DFT results

When theta-Al2O3 (ε_biax = -4.5% in the (001) plane) is calculated with PBEsol (remark: doubtful), the orientationally averaged effective hole mass (harmonic average) is 1.529 m₀ and the mean in-plane stress σ∥ (positive = tensile) is -10.76 GPa.
We ran PET-OMat-S (machine-learned potential) on FeRbTe2 (C2/c) and found that its volume is 35.7 Å^3/atom.
When ZrHf3N2 (Amm2) (ε_biax = -2% in the (001) plane) is calculated with PET-OMAD-S (machine-learned potential), the strain-induced change in total energy is 15.86 meV atom⁻¹ and the mean in-plane stress σ∥ (positive = tensile) is -8.447 GPa.
When Mn2PdSSe2 (P3m1) is calculated with r2SCAN, the density of states within about 0.2 eV of the Fermi energy is 0.226 states/eV per atom, the spin polarisation in the vicinity of the Fermi level is 94.65 % and the largest on-site spin moment is 4.154 Bohr magnetons.
We ran PBE on Ni2PtFe3 (P4/mmm) and found that its mass density is 10.80 g/cm³, its ⟨dNN⟩ is 2.540 angstrom, its unit-cell parameter a is 2.614 angstrom, its cell parameter along the c axis is 10.80 angstrom and its Ni-site bond length averaged over the 12 nearest neighbours is 2.555 angstrom.
We ran PBE on Ni2GeSi (Pmc21) (-1.2% biaxial strain in the (001) plane) and found that its density of states within about 0.2 eV of the Fermi energy is 0.275 states/eV per atom.
When Ruddlesden-Popper ZrSr2O4 (I4/mmm) is calculated with PBEsol, the computed minimum direct band gap is 3.267 eV.
We ran r2SCAN on simple cubic Sn (Pm-3m starting model) and found that its computed band-gap energy is 0.00 eV. When Sn (α, Fd-3m) is measured, the band gap is 0.0 eV (0 K).
When WTi3O8 (C2/m) (+2.25% biaxial strain in the (010) plane) is calculated with PBE, the magnetic moment per atom is 0.10 μ_B/atom.
We ran PBE on InMn2Ho2 (C2/c) and found that its ΔHf is 0.00 eV/atom.
When MoTaC2 (P4/mmm) is calculated with AM05, the volume is 10.5 Å^3/atom.
When Nb2LiNaO6 (R3) (ε_biax = +1% in the (10-10) plane) is calculated with PBE, the volume is 11.9 Å^3/atom.
When GaInSe2 (R3m) (+3.6% [11-20] uniaxial strain) is calculated with HSE06@PBE, the computed minimum direct band gap is 0.496 eV.
We ran PET-MAD-S 1.6 (machine-learned potential) on InKBr2 (P-3m1) and found that its B0 is 17 GPa.
When Mo3Zr3Si2 (R32) (ε_biax = +1% in the (0001) plane) is calculated with PET-OMAD-S (machine-learned potential), the volume is 16.7 Å^3/atom.
We ran GFN1-xTB (tight binding) on MoWS2Se2 (P-6m2) (ε_biax = +2.4% in the (0001) plane) (remark: doubtful: it relaxed to a cell whose proportions differ from the given one's by over 8%) and found that its volume is 18.9 Å^3/atom.
When HfNiSi2 (Pmma) (at 6 GPa) is calculated with BLYP, the density of states within about 0.2 eV of the Fermi energy is 0.456 states/eV per atom.
We ran PBEsol on MnCrO4 (P21/m) (+0.8% [001] uniaxial strain) and found that its volume is 10.1 Å^3/atom. As measured, unstrained MnCrO4 (Cmcm) has a volume of 12.84 Å³/atom (298 K, diffraction).
We ran PBEsol on AlSc2YN4 (P2/m) (remark: without LO-TO splitting) and found that its highest optical phonon frequency at Γ is 686 cm-1.
We ran PBEsol on BaRh2 (Fd-3m) and found that its unit-cell parameter a is 7.761 angstrom, its mass density is 9.752 g/cm³ and its ⟨dNN⟩ is 2.902 angstrom. When it is measured, a = 7.852 Å (C15).
When Pd2CoSi6 (I4/mmm) is calculated with PW91, the density of states within about 0.2 eV of the Fermi energy is 0.232 states/eV per atom.
We ran PBE on AgLiSe (P4/nmm) (+2% biaxial strain parallel to (001), zero out-of-plane strain) and found that its computed minimum direct band gap is 0.600 eV.
We ran r2SCAN on Sr2AuCrO4 (P4/mmm) (remark: not the ground state) and found that its largest on-site spin moment is 3.533 Bohr magnetons.
When Al2Ga3N4As (R3m) is calculated with PET-OMAD-S (machine-learned potential), the lowest optical-branch frequency at the BZ center (negative for an imaginary mode) is 19.48 cm-1.
When Si7C (P-43m) is calculated with PBEsol, the unit-cell parameter a is 5.162 angstrom, the mass density is 2.519 g/cm³ and the ⟨dNN⟩ is 2.122 angstrom.
We ran SevenNet-l3i5 (machine-learned potential) on IrTiO3 (R3c) (remark: without LO-TO splitting) and found that its highest optical phonon frequency at Γ is 607 cm-1.
We ran PBE+D3(BJ) on GaSe (Fm-3m) and found that its ΔHf is -0.43 eV/atom. Measurements on GaSe (phase not stated) find a formation enthalpy of -161.2 kJ/mol.
We ran PET-MAD-S 1.6 (machine-learned potential) on MoWO6 (P4mm) (at a pressure of 9 GPa) and found that its volume is 13.2 Å^3/atom.
We ran PBEsol on CuAu-I-type Ga2AsSb and found that its volume is 25.6 Å^3/atom.
When AlAgLi2 (Fm-3m) is calculated with vdW-DF2, the lowest optical-branch frequency at the BZ center (negative for an imaginary mode) is 123.1 cm-1.
When Ti2ZrHfSe8 (C222) (ε_biax = -0.75% in the (010) plane) is calculated with GFN1-xTB (tight binding), the computed band-gap energy is 0.00 eV.
When Al2Ga2SbPAs2 (Aem2) is calculated with PBE0@PBE, the computed band-gap energy is 2.04 eV.